Calculations on ordered ZnS$_{0.5}$Se$_{0.25}$Te$_{0.25}$ in I$\bar{4}$2m with r²SCAN+rVV10 yield a mean atomic volume of 22.1 Å3/atom. With LDA, we obtain for Na$_{2}$GaI$_{3}$ in Immm a mean atomic volume of 31.7 Å3/atom. Calculations on Cu3Au-type SnPt$_{3}$ with PET-OMAD-S (machine-learned potential) yield a mean atomic volume of 16.0 Å3/atom. Measurements on it find a volume of 16.00 Å³/atom (diffraction). With r2SCAN, we obtain for K$_{2}$HgSnSe$_{4}$ in I$\bar{4}$2m (+3% (001) biaxial strain) a mean atomic volume of 30.6 Å3/atom. Experimentally, unstrained K2HgSnSe4 (I-42m) has a volume of 28.27 Å³/atom (diffraction). With PET-OMat-S+D3(BJ) (machine-learned potential), we obtain for RbZnP in P6$_{3}$/mmc a mean atomic volume of 25.8 Å3/atom. Calculations on La$_{2}$AlCd in P4/mmm with PBEsol yield a mean atomic volume of 27.5 Å3/atom. With PET-OMat-S (machine-learned potential), we obtain for ZnSnF$_{6}$ in R$\bar{3}$ (+1.5% (0001) biaxial strain) a mean atomic volume of 14.9 Å3/atom. Experiment gives unstrained ZnSnF6 (R-3) a volume of 13.55 Å³/atom (diffraction). Calculations on Nb$_{6}$VAl in Cmmm with PBEsol yield a mean atomic volume of 16.7 Å3/atom. With PBEsol, we obtain for Cu$_{3}$N in Pm$\bar{3}$m (+0.75% (001) biaxial strain) a mean atomic volume of 13.5 Å3/atom. When unstrained Cu3N (Pm-3m) is measured, the volume is 13.87 Å³/atom (diffraction). With MACE-MPA-0+D3(BJ) (machine-learned potential), we obtain for AgHg$_{2}$InSe$_{4}$ in I$\bar{4}$2m a mean atomic volume of 28.8 Å3/atom. Calculations on Y4Hf3ZrSb4 in C2/m with SevenNet-0 (machine-learned potential) yield a mean atomic volume of 25.2 Å3/atom. With PBEsol, we obtain for BaCaMg in I4mm a mean atomic volume of 39.6 Å3/atom.